Calculated properties

TiO2(B) (space group C2/m); r²SCAN+D3(BJ)-ATM; calculated smallest direct gap: 3.400 eV; vs experiment: TiO2 (anatase, I41/amd): smallest direct gap = 3.98 eV (experiment quoted from earlier work)
Na3In3SeS5 (space group P31m), at 1.5 GPa; DD-r²SCANH; calculated smallest direct gap: 3.637 eV
CdMg2S2Se (space group Imm2); hybrid DFT (HSE06); calculated smallest direct gap: 3.008 eV
Cs2SrSnTe4 (space group I-42m), in the Rb2SrSnTe4 lattice; DFT (r2SCAN); calculated smallest direct gap: 1.599 eV
AlBN2 (space group Pm), -1% uniaxial strain along [100]; RS-DDH; calculated smallest direct gap: 5.194 eV
InAl2P2As (space group I-4m2), uniaxially strained by -3.6% along [110], zero transverse strain; DFT (PBEsol); calculated smallest direct gap: 1.595 eV
CdS (space group R3m); GW (G0W0@r²SCAN); calculated smallest direct gap: 2.285 eV; vs experiment: CdS (wurtzite, P63mc): band gap = 2.5 eV (bulk)
Zr3SnO8 (space group P-43m); evGW0@r²SCAN; calculated smallest direct gap: 6.009 eV
SrH2CaO2BrCl (space group Cm); evGW0@r²SCAN; calculated smallest direct gap: 7.612 eV
CdY2SiO6 (space group R-3), in the CdLa2SiO6 lattice; DFT-LDA; calculated smallest direct gap: 3.479 eV
GaAl2B2P5 (space group R3m); DFT (PBEsol); calculated smallest direct gap: 0.823 eV
Cs3F2Br (space group P-3m1), ε_biax = -3% in the (10-10) plane; rSCAN; calculated smallest direct gap: 4.854 eV
ordered Mg0.25Cd0.5Zn0.25Se (space group Pm); DFT (PBEsol); calculated smallest direct gap: 1.018 eV
ordered MgS0.2Se0.8 (space group Immm), +1.2% [010] uniaxial strain; hybrid DFT (HSE06); calculated smallest direct gap: 2.748 eV
Cs2RbTlCl4 (space group I4/mmm), +1% [001] uniaxial strain; PBEsol+D3(BJ); calculated smallest direct gap: 3.846 eV
Ba2ScSbO6 (space group Fm-3m); DFT-LDA; calculated smallest direct gap: 3.862 eV; vs experiment: band gap = 4.2 eV (powder, diffuse reflectance)
BaBO3 (space group P1); r²SCAN0; calculated smallest direct gap: 6.905 eV
CoBr3 (space group C2/m), in the IrBr3 lattice; SOGGA11-X; calculated smallest direct gap: 4.500 eV
Ag2SnPbBr6 (space group Cm), +1% biaxial strain in the (001) plane; r²SCAN+rVV10; calculated smallest direct gap: 2.770 eV
tetragonal BaPbO3 (space group I4/mcm), ε_biax = +1% in the (100) plane; hybrid DFT (HSE06); calculated smallest direct gap: 0.378 eV
In6PSb5 (space group C222), at 1 GPa; r²SCANh; calculated smallest direct gap: 0.636 eV
alpha-GeSe, -0.5% [010] uniaxial strain; hybrid DFT (HSE06); calculated smallest direct gap: 1.401 eV; vs experiment: unstrained GeSe (orthorhombic layered, Pnma): smallest direct gap = 1.21 eV (300 K, photoreflectance)
BaSnS2 (space group Pm); vdW-DF3-opt2; calculated smallest direct gap: 0.818 eV; vs experiment: BaSnS2 (monoclinic, P21/c): band gap = 2.4 eV
ordered Cs0.5K0.5HI2 (space group I422); hybrid DFT (HSE06); calculated smallest direct gap: 4.616 eV